DFT results

[r²SCAN] La2NiSn6 [Amm2, #38]: bulk modulus K = 65 GPa
[r²SCAN] Ca2Zr3O8 [C2/m]: bulk modulus K = 122 GPa
[r²SCAN] rock-salt VC: bulk modulus K = 323 GPa
[r²SCAN] MoP2 [Cmc21, #36]: bulk modulus K = 182 GPa; vs experiment: bulk modulus = 238 GPa (equation-of-state fit to compression data)